At the r2SCAN level, CsRbPdSe2 [C2/m] (C2/m order with 43% unlike pairs) shows a volume per atom of 31.2 A^3/atom.
According to rMS-RPBEl, CoNiInSb [Pmma] (+3% biaxial strain in the (100) plane) has a net magnetization of 0.26 Bohr magnetons per atom.
At the LDA level, ordered CdS0.25Se0.5Te0.25 [I-42m] shows a heat of formation of -0.52 eV/atom.
At the PBE0 level, ordered Ga0.25Al0.75Sb0.25As0.75 [P3m1] shows a theoretical bandgap of 1.37 eV.
At the r2SCAN level, nickel niobate [P-42_1m] shows a max. atomic spin moment ms of 1.660 Bohr magnetons and an energy relative to the ordered Cmmm structure of -37.16 meV/atom.
At the r2SCAN level, SnMoS4 [I41md] shows a theoretical bandgap of 0.00 eV.
According to r²SCAN+D3(BJ), O2ClF [Cc] (remark: doubtful: two programs disagree under rev-vdW-DF2) has a volume per atom of 15.2 A^3/atom.
According to PET-OMat-S (machine-learned potential), WTiNb2O8 [Cm] has a volume per atom of 13.7 A^3/atom.
According to rev-vdW-DF2, AgBi [Pmma] has a density of 10.65 g/cm^3, an avg. NN distance rNN of 2.923 Å, a cell parameter a of 5.716 Å, a b lattice parameter of 4.525 Å, a lattice constant c of 7.639 Å and a mean radius of the first coordination shell around the silver site of 3.064 Å.
At the OFR2 level, V5W2 [R-3m] shows an electronic density of states near the Fermi level (within about 0.2 eV) of 1.242 states/eV per atom.
At the HSE12s level, InAuSb [F-43m] shows a volume per atom of 25.1 A^3/atom.
At the PBEsol level, Ag2HgSnSTe3 [Cc] (remark: without LO-TO splitting) shows a highest phonon wavenumber at q = 0 (without LO–TO splitting) of 282 cm^-1.
At the MACE-MPA-0 (machine-learned potential) level, Ga4Al2NSb5 [Pm] shows a volume per atom of 26.6 A^3/atom.
At the PET-OMat-S (machine-learned potential) level, RbNa2P [Pmmn] shows a heat of formation of -0.29 eV/atom.
According to WC, TaFe6Cd [P4/mmm] (on the lattice of TaFe6Ga) has an electronic density of states near the Fermi level (within about 0.2 eV) of 0.875 states/eV per atom, a spin polarization near the Fermi level of -17.96 % and a max. atomic spin moment ms of 2.140 Bohr magnetons.
In experiments on LuFe2O4 (R-3m), the volume is 12.34 Å³/atom (diffraction). At the r2SCAN level, LuFe2O4 [R-3m] shows a volume per atom of 12.2 A^3/atom.
At the TM level, tin(II) oxalate [C2/c] shows a theoretical minimum direct band gap of 2.553 eV.
According to r2SCAN, RuCo4Al5 [Cmmm] (-2.4% biaxial strain in the (001) plane, other dimensions held) has an avg. NN distance rNN of 2.408 Å, a smallest first-neighbour distance of ruthenium of 2.439 Å and a first-shell Ru bond distance (max.) of 2.481 Å.
Experimentally, TeO2 (P41212) has an optical gap of 3.75 eV (α). According to HSE06, alpha-tellurium dioxide [P4_12_12] has a theoretical bandgap of 4.15 eV.
At the HSE06 level, TiCdMg2 [P4/mmm] shows a heat of formation of 0.09 eV/atom.
According to HSE06, half-Heusler TiNiPb [F-43m] has an average electron effective mass of 0.51 m_0.
At the TASK level, gamma-TaNO (+2.25% shear strain between [100] and [010]) (remark: doubtful) shows a direction-averaged hole mass mh (harmonic mean) of 1.175 m_0.
According to r2SCAN, In3Y4Fe2 [P2/m] has a bulk elastic modulus of 62 GPa.
According to ωB97X, CaAgSb [Pnma] (+1% biaxial strain in the (001) plane) has a theoretical bandgap of 4.29 eV.
According to r²SCAN+rVV10, ordered WSe1.2Te0.8 [P-3m1] (on the lattice of Pt5Se6Te4) has an electronic density of states near the Fermi level (within about 0.4 eV) of 0.880 states/eV per atom, a shear modulus (VRH average) of 30.02 GPa, a modulus of elasticity (Hill average) of 78.53 GPa, a C11 of 91.14 GPa, a C12 of 35.84 GPa and a C13 of 73.47 GPa.
According to r2SCAN, Sc4Bi3S [Cmmm] has a density of 7.034 g/cm^3, an avg. NN distance rNN of 2.848 Å, a cell parameter a of 8.278 Å, a b lattice parameter of 11.65 Å, a lattice constant c of 4.106 Å and a ⟨d⟩ from the Bi site to its 6 NNs of 2.958 Å.
According to PBEsol, Zr2Ti2Mo3N7 [R3m] has a heat of formation of -1.20 eV/atom.
According to PET-OMat-S (machine-learned potential), Fe2Mn [C2/m] (+1.5% uniaxial strain along [010]) has an E_strain of 0.207 meV/atom and a uniaxial stress (tension positive) of 0.616 GPa.
At the HSE06 level, Ba2LaTaO6 [R-3] (-1.5% biaxial strain in the (11-20) plane) shows a volume per atom of 15.8 A^3/atom.
According to MACE-MPA-0 (machine-learned potential), HfTi2Ga4 [Immm] has a min. optical phonon freq. at Γ (imag. as negative) of 78.88 cm^-1.
At the MVS level, Ba3Cd4Ge2 [C2/m] shows an electronic density of states near the Fermi level (within about 0.2 eV) of 0.481 states/eV per atom.
According to PBEsol, Ba2MnSe4 [I4/mmm] (remark: not the ground state; doubtful: it relaxed to a cell whose proportions differ from the given one's by over 8%) has an electronic density of states near the Fermi level (within about 0.4 eV) of 0.612 states/eV per atom and a max. atomic spin moment ms of 2.957 Bohr magnetons.